Computed values

DFT-r2SCAN predicts that RuCo2Ni (P3m1) has a cell parameter a of 2.564 angstrom and a unit-cell edge length c of 8.139 angstrom.

DFT-r2SCAN gives a Hf substitutional on Mo (Hf_Mo) in PdMoTi2 (P4/mmm) (1 in 8) a cell parameter a of 3.181 angstrom, a unit-cell edge length c of 6.266 angstrom, an avg. dopant–NN distance (8 neighbors) of 2.812 angstrom and a per-atom volume change ΔV/V_0 of 1.405 %.

DFT-r2SCAN gives Ni substituting for Rh in RhBiS (P213) (25% Ni) a cell parameter a of 6.160 angstrom, an avg. dopant–NN distance (6 neighbors) of 2.527 angstrom and a per-atom volume change ΔV/V_0 of -1.220 %.

DFT-r2SCAN predicts that ZrZn2Ge2 (Cmcm) has a cell parameter a of 3.812 angstrom, a b of 22.75 angstrom, a unit-cell edge length c of 3.816 angstrom, a D_calc of 7.371 g/cm3, a nearest-neighbor distance averaged over all atoms of 2.679 angstrom and a minimum distance between any two atoms of 2.630 angstrom.

DFT-r2SCAN predicts that LiNbO3-type TiNiO3 (remark: not the ground state) has a cell parameter a of 5.006 angstrom and a unit-cell edge length c of 13.81 angstrom. In experiments on TiNiO3 (R3c), a = 5.021, c = 13.84 Å (film, high-resolution X-ray diffraction).

DFT-r2SCAN predicts that a Ga substitutional on In (Ga_In) in In2FeY6 (P-62m) (1 in 6) has a cell parameter a of 8.547 angstrom, a unit-cell edge length c of 3.952 angstrom, an avg. dopant–NN distance (9 neighbors) of 3.203 angstrom and a per-atom volume change ΔV/V_0 of -1.127 %.

DFT-r2SCAN predicts that Zn3Mg5O8 (P3m1) has a cell parameter a of 3.470 angstrom and a unit-cell edge length c of 17.02 angstrom.

DFT-r2SCAN predicts that MnCa2SbO6 (C2/m) (remark: not the ground state) has a cell parameter a of 9.644 angstrom, a b of 5.400 angstrom and a unit-cell edge length c of 5.393 angstrom.

DFT-PBEsol predicts that Fe7Hf2 (C2/m) has a cell parameter a of 4.735 angstrom, a b of 8.195 angstrom and a unit-cell edge length c of 6.156 angstrom.

DFT-HSE06 gives a Mn substitutional on Ta (Mn_Ta) in Ta2O5 (Pmmn) (25% Mn) a cell parameter a of 3.799 angstrom, a b of 12.61 angstrom, a unit-cell edge length c of 3.871 angstrom, an avg. dopant–NN distance (6 neighbors) of 1.904 angstrom and a per-atom volume change ΔV/V_0 of -3.766 %.

DFT-r2SCAN predicts that Al5Ni4Ru (C2/m) has a cell parameter a of 12.33 angstrom, a b of 4.071 angstrom, a unit-cell edge length c of 5.016 angstrom, a D_calc of 6.464 g/cm3, a nearest-neighbor distance averaged over all atoms of 2.468 angstrom and an interaxial angle β in the conventional cell of 106.1 deg.

DFT-r2SCAN gives Pt substituting for Au (site 2 of 3) in YPd4Au3 (Pmma) (1 in 12) a cell parameter a of 9.276 angstrom, a b of 6.016 angstrom, a unit-cell edge length c of 4.884 angstrom, an avg. dopant–NN distance (12 neighbors) of 2.898 angstrom and a per-atom volume change ΔV/V_0 of -0.422 %.